{"formula": "VSnTe4", "case": "sheet", "xc": "PBE", "remark": "doubtful: it includes the strain energy of another functional's geometry", "formation energy [eV atom⁻¹]": -0.16}
{"formula": "Sc3C2Br", "sg": "P-3m1", "xc": "WC", "volume [Å3/atom]": 15.3}
{"formula": "YSc2Ga2N5", "sg": "R-3m", "xc": "PBEsol", "remark": "without LO-TO splitting", "top zone-centre optical mode [cm⁻¹]": 638}
{"formula": "FeCoPtNi", "sg": "Pmmm", "case": "biaxially strained by -1% in the (001) plane", "xc": "PET-OMat-S (machine-learned potential)", "strain energy [meV atom⁻¹]": 2.197, "mean in-plane stress (negative in compression) [GPa]": -2.898}
{"formula": "KLaTi2O6", "sg": "P4/mmm", "case": "biaxially strained by +2% in the (001) plane", "xc": "LDA", "remark": "doubtful", "conduction-band effective mass [m0]": 0.59}
{"formula": "ordered Fe2As0.5P0.5", "sg": "P4mm", "case": "biaxially strained by +2.4% in the (001) plane", "xc": "PBEsol", "volume [Å3/atom]": 11.9}
{"formula": "MgTiO3", "sg": "I4/mcm", "xc": "rVV10", "volume [Å3/atom]": 10.8, "experiment": "MgTiO3 (R-3): volume = 10.25 Å³/atom (diffraction)"}
{"formula": "In3Al2GaP3As3", "sg": "Cm", "xc": "HSE06+D3(BJ)", "theoretical bandgap energy [eV]": 1.85}
{"formula": "WMoS2Se2", "sg": "P-6m2", "case": "biaxially strained by -4.5% in the (0001) plane", "xc": "HSE06@PBE", "theoretical smallest direct gap [eV]": 1.794, "experiment": "WMoS2Se2 (alloy, P63/mmc): optical gap = 1.74 eV (nanostructure, UV-Vis absorbance)"}
{"formula": "ordered CsCl0.6Br0.4", "sg": "Cmmm", "case": "uniaxial strain ε = +1% along [010]", "xc": "PBE0@PBE", "theoretical bandgap energy [eV]": 6.81}
{"formula": "La2CdS4", "sg": "Fd-3m", "xc": "PBE", "volume [Å3/atom]": 29.2}
{"formula": "InN", "sg": "F-43m", "case": "-1.6% biaxial strain in the (001) plane", "xc": "GFN1-xTB (tight binding)", "remark": "without LO-TO splitting", "top zone-centre optical mode [cm⁻¹]": 432, "experiment": "InN (F-43m): highest zone-centre phonon = 457 cm⁻¹ (film, Raman scattering)"}
{"formula": "ordered SnS0.5Se0.5", "sg": "R-3m", "xc": "PBE", "volume [Å3/atom]": 26.3}
{"formula": "FeZnAsCl", "sg": "Cm", "case": "biaxially strained by +2.4% in the (001) plane", "xc": "LDA", "largest local spin magnetic moment μ_spin [Bohr magnetons]": 3.211}
{"formula": "Ru2NiCu2", "sg": "Immm", "xc": "PBEsol", "theoretical density [g/cm3]": 10.64, "nearest-neighbor distance averaged over all atoms [angstrom]": 2.472, "length of lattice vector a [angstrom]": 2.646, "unit cell dimension b [angstrom]": 3.591, "cell length c [angstrom]": 12.74, "mean distance between the ruthenium site and the 12 closest atoms [angstrom]": 2.597}
{"formula": "MoO2", "sg": "I4_1/amd", "xc": "rev-vdW-DF2", "formation energy [eV atom⁻¹]": -1.82, "experiment": "MoO2 (P21/c): formation enthalpy = -2.035 eV/atom (298 K)"}